With PBEsol, we obtain for Ta_Zr in HfZr (P-6m2) (+2% (0001) epitaxial strain, dopant fraction 1/18) a lattice constant a of 3.232 Å, a lattice constant c of 4.973 Å, a mean distance from the doped site to its 12 nearest neighbours of 3.131 Å and a change in volume per atom of -0.403 %.

With PBEsol, we obtain for a (001)-oriented film of PbSe (thickness ≈ 9 Å, Mg substituted for the outermost Pb) a theoretical band gap of 0.3 eV.

Calculations on KFe2As2 (I4/mmm) with PBEsol yield a lattice constant a of 3.679 Å, a lattice constant c of 13.88 Å, a density of 5.315 g/cm³, a mean distance to the nearest neighbour of 2.511 Å and a shortest distance between two atoms of 2.306 Å. In experiments on it, a = 3.842 Å.

With PBE, we obtain for MoSi2-type Au2Al (I4/mmm) a density of states within about 0.2 eV of the Fermi level of 0.236 states/eV per atom and a mean Fermi velocity of 11.64 10⁵ m/s.